With r2SCAN shifted to the HSE06 gap, we obtain for LiGdSe2 (R-3m) a refractive index at 589 nm (across c) of 2.76 and a refractive index at 589 nm (along c) of 2.61.
Calculations on Cu3TeO3Cl3 (P-1) with r2SCAN shifted to the HSE06 gap yield a refractive index at 589 nm (at 24° from c) of 3.20, a refractive index at 589 nm (at 29° from a) of 2.11 and a refractive index at 589 nm (at 19° from b) of 2.63.
With r2SCAN+rVV10 shifted to the HSE06 gap, we obtain for SnCsBrCl2 (I4/mcm) a refractive index at 589 nm (across c) of 2.33 and a refractive index at 589 nm (along c) of 2.74.
Calculations on C24H16N2 (P-1) with r2SCAN+rVV10 shifted to the HSE06 gap yield a refractive index at 589 nm (at 38° from b) of 1.60, a refractive index at 589 nm (at 14° from a) of 2.08 and a refractive index at 589 nm (at 21° from c) of 3.95.
With r2SCAN+rVV10 shifted to the HSE06 gap, we obtain for SrAgK2Cl5 (Cmc21) a refractive index at 589 nm (along a) of 1.71, a refractive index at 589 nm (along b) of 1.70 and a refractive index at 589 nm (along c) of 1.70.
With r2SCAN+rVV10 shifted to the HSE06 gap, we obtain for BaKI3 (Cmcm) a refractive index at 589 nm (along a) of 1.88, a refractive index at 589 nm (along b) of 1.88 and a refractive index at 589 nm (along c) of 1.87.
With r2SCAN shifted to the HSE06 gap, we obtain for NaAl2O6P (C2/c) a refractive index at 589 nm (along a) of 1.56, a refractive index at 589 nm (along b) of 1.57 and a refractive index at 589 nm (perpendicular to the ab plane) of 1.58.
Calculations on Sn3WO6 (C2/c) with r2SCAN+rVV10 shifted to the HSE06 gap yield a refractive index at 589 nm (at 35° from c) of 2.45, a refractive index at 589 nm (along b) of 2.59 and a refractive index at 589 nm (at 13° from a) of 2.61.
With r2SCAN+rVV10 shifted to the HSE06 gap, we obtain for C12H17PS3 (P21) a refractive index at 589 nm (along b) of 1.75, a refractive index at 589 nm (at 32° from a) of 1.86 and a refractive index at 589 nm (at 22° from c) of 1.89.
With r2SCAN shifted to the HSE06 gap, we obtain for HfH2Po (R3m) a refractive index at 589 nm (across c) of 2.89 and a refractive index at 589 nm (along c) of 4.05.
Calculations on AlGaSr2S5 (Cmc21) with r2SCAN shifted to the HSE06 gap yield a refractive index at 589 nm (along a) of 2.39, a refractive index at 589 nm (along b) of 2.32 and a refractive index at 589 nm (along c) of 2.39.
With r2SCAN+rVV10 shifted to the HSE06 gap, we obtain for scheelite-type NH4ReO4 (I41/a) a refractive index at 589 nm (across c) of 1.85 and a refractive index at 589 nm (along c) of 1.88. When it is measured, the refractive index is 1.646 (powder, at 589 nm, in the basal plane, grain immersion in white light) and the refractive index is 1.679 (powder, at 589 nm, along c, grain immersion in white light).
With r2SCAN shifted to the HSE06 gap, we obtain for Cr4MgCu2S8 (R-3m) a refractive index at 589 nm (across c) of 3.54 and a refractive index at 589 nm (along c) of 3.66.
Calculations on RuNdBa2O6 (C2/m) with r2SCAN shifted to the HSE06 gap yield a refractive index at 589 nm (at 23° from a) of 2.36, a refractive index at 589 nm (at 47° from b) of 2.36 and a refractive index at 589 nm (at 43° from c) of 2.41.
Calculations on ZnCa2Sb2 (Cmc21) with r2SCAN+rVV10 shifted to the HSE06 gap yield a refractive index at 589 nm (along a) of 4.19, a refractive index at 589 nm (along b) of 4.12 and a refractive index at 589 nm (along c) of 3.93.
Calculations on tetragonal ADA (NH6AsO4) with r2SCAN shifted to the HSE06 gap yield a refractive index at 589 nm (across c) of 1.61 and a refractive index at 589 nm (along c) of 1.53. Experiment gives NH6AsO4 (I-42d) a refractive index of 1.58 (single crystal, at 550 nm, in the basal plane) and a refractive index of 1.5217 (tetragonal, at 589 nm, along c).